HfGeO4 [Cmmm], (010) surface, 10.0 Å film by HSE06@PBE => ionization energy 8.3 eV
Ga3PAs2 [P63mc], (10-10) surface, 6.8 Å film by PBE+D3 => ionization energy 4.9 eV
Bi3SbSe6, sheet by LDA => ionization energy 5.8 eV
rhombohedral GeS [#160], 2D sheet, 3 layers thick by LDA (remark: doubtful) => ionization energy 6.1 eV; vs measured: GeS (orthorhombic (GeS-type, Pnma)): ionisation energy 5.7 eV (photoemission)
monoclinic In₂GaAlAs₄ [#8], (010) face, 8.3 Å thick film by r2SCAN => ionization energy 5.3 eV
antifluorite Rb₂S [#225], (111) face, 4.5 Å thick film by r2SCAN => ionization energy 3.0 eV
zincblende CdS, (110) face, 14.6 Å thick film by PBE => ionization energy 6.0 eV; vs measured: CdS (phase not stated): ionisation energy 6.7 eV (single crystal, (110) face, 1x1 surface)
cubic AlAs, (110) face, 10.1 Å thick film by PBEsol => ionization energy 5.4 eV; vs measured: AlAs (F-43m): ionisation energy 6 eV
rhombohedral PbSnSSe [#160], (112̄0) face, 6.4 Å thick film by PBE => ionization energy 4.4 eV
orthorhombic Sn₂SiGe₃ [#44], (100) face, H-terminated 4.2 Å slab by PBE => ionization energy 4.8 eV
rhombohedral CdHgSSe [#160], (112̄0) face, 8.5 Å thick film by PBEsol => ionization energy 5.6 eV
SnGeH, 2D sheet, Cl substituted for the outermost H atoms by PBE+SOC => ionization energy 6.1 eV
PbI₂, 2D sheet by PBEsol => ionization energy 6.3 eV
GaAlAsP [Cm], (010) surface, 11.8 Å film by r2SCAN+D4 => ionization energy 5.6 eV
rhombohedral In₂PBi [#160], (112̄0) face, 8.8 Å thick film by PBEsol => ionization energy 4.5 eV
BeZn2S2Se [Imm2], (010) surface, 16.7 Å film by PBE => ionization energy 5.8 eV